r2SCAN+rVV10 predicts that orthorhombic CH4AgClN2S in Pbca has an atomic volume of 12.2 Å³/atom. Experiment gives it a volume of 12.47 Å³/atom (100 K, diffraction). r2SCAN+rVV10 predicts that orthorhombic TlAgThSe3 in Cmcm has an atomic volume of 27.8 Å³/atom.